| crystal | symmetry | case | experimental value | method | result |
|---|---|---|---|---|---|
| La2CdO2 (lanthanum cadmium oxide) | Fmmm | - | - | r2SCAN | unit cell dimension a 5.926 Å; b-axis length 5.929 Å; c-axis lattice parameter 13.02 Å; density 6.133 g cm⁻³; average nearest-neighbour interatomic distance 2.642 Å; average distance d_avg from Cd to the 22 nearest atoms 3.890 Å |
| Ti2WMoC4 (titanium tungsten molybdenum carbide) | P2/m | - | - | r2SCAN | unit cell dimension a 5.293 Å; b-axis length 3.056 Å; c-axis lattice parameter 5.336 Å; density 8.636 g cm⁻³; average nearest-neighbour interatomic distance 2.160 Å; lattice angle β of the conventional cell 109.3 deg |
| magnesium germanium nitride | I-42d | - | MgGeN2 (Pna21): density = 4.41 g/cm³ (X-ray density, X-ray powder diffraction) | r2SCAN | unit cell dimension a 4.676 Å; c-axis lattice parameter 8.577 Å; density 4.425 g cm⁻³; average nearest-neighbour interatomic distance 1.923 Å; minimum first-shell distance around Ge 1.871 Å; largest Ge–ligand distance in the first coordination shell 1.871 Å |
| Ti2InC MAX phase | - | -0.75% uniaxial strain along [0001] | unstrained Ti2InC (211 MAX phase, hexagonal, P63/mmc): a = 3.133, c = 14.1 Å (powder, 300 K, synchrotron XRD); unstrained Ti2InC (P63/mmc): density = 6.2 g/cm³ (theoretical density from lattice parameters) | r2SCAN | unit cell dimension a 3.135 Å; c-axis lattice parameter 14.03 Å; density 6.188 g cm⁻³; average nearest-neighbour interatomic distance 2.343 Å; minimum first-shell distance around Ti 2.121 Å; largest Ti–ligand distance in the first coordination shell 2.121 Å |
| calcite calcium carbonate | - | at 4 GPa | CaCO3 (calcite, R-3c) at ambient pressure: a = 4.99, c = 17.06 Å, density = 2.71 g/cm³ (at STP) | HSE06 | unit cell dimension a 4.976 Å; c-axis lattice parameter 16.61 Å; density 2.800 g cm⁻³; average nearest-neighbour interatomic distance 1.491 Å; minimum first-shell distance around Ca 2.331 Å; largest Ca–ligand distance in the first coordination shell 2.331 Å |
| AgCd2AlTe4 | I-42m | +1.5% biaxial strain in the (001) plane | - | HSE06 | unit cell dimension a 6.574 Å; c-axis lattice parameter 12.36 Å; density 5.411 g cm⁻³; average nearest-neighbour interatomic distance 2.715 Å; minimum first-shell distance around Cd 2.845 Å; largest Cd–ligand distance in the first coordination shell 2.845 Å |
| Li5PS | P4/mmm | +0.8% uniaxial strain along [001] | - | r2SCAN | unit cell dimension a 4.057 Å; c-axis lattice parameter 6.035 Å; density 1.634 g cm⁻³; average nearest-neighbour interatomic distance 2.499 Å; minimum first-shell distance around P 2.602 Å; largest P–ligand distance in the first coordination shell 2.869 Å |
| Ca6ZrSe8 (calcium zirconium selenide) | Fm-3m | - | - | HSE06 | unit cell dimension a 11.80 Å; density 3.899 g cm⁻³; average nearest-neighbour interatomic distance 2.845 Å; minimum first-shell distance around Ca 2.949 Å; largest Ca–ligand distance in the first coordination shell 2.957 Å |
| As2SSe2 | C2/m | - | - | r2SCAN+D3(BJ) | unit cell dimension a 13.72 Å; b-axis length 3.667 Å; c-axis lattice parameter 9.450 Å; density 4.774 g cm⁻³; average nearest-neighbour interatomic distance 2.392 Å; lattice angle β of the conventional cell 95.96 deg |
| InAl3P3Bi | P3m1 | at 1.5 GPa | - | r2SCAN | unit cell dimension a 4.053 Å; c-axis lattice parameter 13.43 Å; density 4.327 g cm⁻³; average nearest-neighbour interatomic distance 2.431 Å; minimum first-shell distance around Bi 2.612 Å; largest Bi–ligand distance in the first coordination shell 2.701 Å |
| RbKAuP | Ama2 | - | - | r2SCAN | unit cell dimension a 6.327 Å; b-axis length 7.495 Å; c-axis lattice parameter 10.04 Å; density 4.920 g cm⁻³; average nearest-neighbour interatomic distance 2.890 Å |
| RbLiSnCl6 | P312 | - | - | HSE06 | unit cell dimension a 6.587 Å; c-axis lattice parameter 7.353 Å; density 2.547 g cm⁻³; average nearest-neighbour interatomic distance 2.561 Å; minimum first-shell distance around Sn 2.448 Å; largest Sn–ligand distance in the first coordination shell 2.448 Å |
| Mg2ZnO3 | Immm | at 8 GPa | - | r2SCAN | unit cell dimension a 2.949 Å; b-axis length 4.162 Å; c-axis lattice parameter 8.837 Å; density 4.960 g cm⁻³; average nearest-neighbour interatomic distance 2.066 Å; minimum first-shell distance around Zn 2.081 Å |
| ordered Ta0.8Nb0.2W | P4/mmm | - | - | r2SCAN | unit cell dimension a 3.226 Å; c-axis lattice parameter 16.13 Å; density 17.18 g cm⁻³; average nearest-neighbour interatomic distance 2.793 Å |
| Sc2In2S | R-3m | - | - | PBEsol | unit cell dimension a 3.477 Å; c-axis lattice parameter 31.27 Å; density 5.351 g cm⁻³; average nearest-neighbour interatomic distance 2.619 Å |
| Rh-Pd-Zn-Ga compound RhPdZnGa | P4mm | - | - | r2SCAN | unit cell dimension a 3.040 Å; c-axis lattice parameter 5.952 Å; density 10.40 g cm⁻³; average nearest-neighbour interatomic distance 2.594 Å |
| orthorhombic tridymite (silicon(IV) oxide) | C222_1 | +0.5% biaxial strain in the (001) plane | SiO2 (C2221): a = 5.034, b = 8.755, c = 8.212 Å (diffraction, on the paper's own axes); unstrained SiO2 (α-tridymite, C2221): density = 2.26 g/cm³ (natural mineral) | HSE06 | unit cell dimension a 5.055 Å; b-axis length 8.902 Å; c-axis lattice parameter 8.351 Å; density 2.124 g cm⁻³; average nearest-neighbour interatomic distance 1.606 Å; minimum first-shell distance around O 1.602 Å |
| stannite CZGeS | - | +0.8% uniaxial strain along [001] | unstrained Cu2ZnGeS4 (stannite, I-42m): a = 5.342, c = 10.513 Å (300 K), density = 4.354 g/cm³ (300 K, X-ray) | HSE06 | unit cell dimension a 5.292 Å; c-axis lattice parameter 10.82 Å; density 4.311 g cm⁻³; average nearest-neighbour interatomic distance 2.277 Å; minimum first-shell distance around S 2.244 Å; largest S–ligand distance in the first coordination shell 2.367 Å |
| Cu3AgCl4 (copper silver chloride) | I-42m | -0.8% biaxial strain in the (001) plane | - | HSE06 | unit cell dimension a 5.567 Å; c-axis lattice parameter 11.25 Å; density 4.194 g cm⁻³; average nearest-neighbour interatomic distance 2.392 Å; minimum first-shell distance around Cu 2.360 Å; largest Cu–ligand distance in the first coordination shell 2.367 Å |
| InSnF5 (indium tin fluoride) | Immm | +1.5% biaxial strain in the (001) plane | - | r2SCAN | unit cell dimension a 4.183 Å; c-axis lattice parameter 9.056 Å; density 3.700 g cm⁻³; average nearest-neighbour interatomic distance 2.058 Å; minimum first-shell distance around F 1.938 Å; largest F–ligand distance in the first coordination shell 2.091 Å |
| Cd3S2Te | P3m1 | - | - | r2SCAN | unit cell dimension a 4.311 Å; c-axis lattice parameter 10.60 Å; density 5.149 g cm⁻³; average nearest-neighbour interatomic distance 2.588 Å |
| Mg-Pt-Pd compound MgPtPd2 | P4/mmm | -2% biaxial strain in the (001) plane | - | r2SCAN | unit cell dimension a 3.873 Å; c-axis lattice parameter 3.999 Å; density 11.97 g cm⁻³; average nearest-neighbour interatomic distance 2.738 Å; minimum first-shell distance around Pt 2.738 Å; largest Pt–ligand distance in the first coordination shell 2.783 Å |
| zirconium(IV) telluride | R-3m | at 1.5 GPa | ZrTe2 (P-3m1) at ambient pressure: density = 6.38 g/cm³ | r2SCAN+D3(BJ) | unit cell dimension a 3.935 Å; c-axis lattice parameter 20.36 Å; density 6.322 g cm⁻³; average nearest-neighbour interatomic distance 2.888 Å; minimum first-shell distance around Zr 2.888 Å; largest Zr–ligand distance in the first coordination shell 2.888 Å |
| WTiSi2C4 | P3m1 | - | - | r2SCAN | unit cell dimension a 3.158 Å; c-axis lattice parameter 10.81 Å; density 5.973 g cm⁻³; average nearest-neighbour interatomic distance 1.928 Å |
| antifluorite sodium monosulfide | - | - | a = 6.539 Å (antifluorite), density = 1.856 g/cm³ (C1) | PBEsol | unit cell dimension a 6.492 Å; density 1.894 g cm⁻³; average nearest-neighbour interatomic distance 2.811 Å; average distance d_avg from S to the 8 nearest atoms 2.811 Å |
| MgZnSSe | R3m | +1.5% biaxial strain in the (10-10) plane | - | r2SCAN | unit cell dimension a 3.978 Å; c-axis lattice parameter 39.97 Å; density 3.602 g cm⁻³; average nearest-neighbour interatomic distance 2.429 Å; minimum first-shell distance around Se 2.461 Å; largest Se–ligand distance in the first coordination shell 2.607 Å |
| half-Heusler YNiBi | - | at 8 GPa | YNiBi (F-43m) at ambient pressure: a = 6.408 Å (powder XRD) | PBEsol | unit cell dimension a 6.233 Å; density 9.781 g cm⁻³; average nearest-neighbour interatomic distance 2.699 Å; minimum first-shell distance around Ni 2.699 Å; largest Ni–ligand distance in the first coordination shell 2.699 Å; (V − V0)/V0 -7.188 % |
| V3Mo2 | Fmmm | - | - | r2SCAN | unit cell dimension a 4.314 Å; b-axis length 4.311 Å; c-axis lattice parameter 15.13 Å; density 8.135 g cm⁻³; average nearest-neighbour interatomic distance 2.626 Å; average distance d_avg from Mo to the 8 nearest atoms 2.634 Å |
| Si3GeC6 | Cm | +1.5% biaxial strain in the (100) plane | - | HSE06 | unit cell dimension a 15.56 Å; b-axis length 3.073 Å; c-axis lattice parameter 4.476 Å; density 3.708 g cm⁻³; average nearest-neighbour interatomic distance 1.742 Å; minimum first-shell distance around C 1.614 Å |
| Ga2AsSb | Pmm2 | - | - | r2SCAN | unit cell dimension a 4.179 Å; b-axis length 12.56 Å; c-axis lattice parameter 5.868 Å; density 5.434 g cm⁻³; average nearest-neighbour interatomic distance 2.514 Å |
| In2Al3As3P2 | R3m | - | - | r2SCAN | unit cell dimension a 4.081 Å; c-axis lattice parameter 49.90 Å; density 4.135 g cm⁻³; average nearest-neighbour interatomic distance 2.437 Å; minimum first-shell distance around Al 2.357 Å; largest Al–ligand distance in the first coordination shell 2.485 Å |
| Ba-Pt-Au compound Ba2PtAu | Amm2 | at 6 GPa | - | r2SCAN | unit cell dimension a 4.610 Å; c-axis lattice parameter 11.47 Å; density 9.856 g cm⁻³; average nearest-neighbour interatomic distance 3.064 Å; minimum first-shell distance around Pt 2.932 Å; (V − V0)/V0 -10.94 % |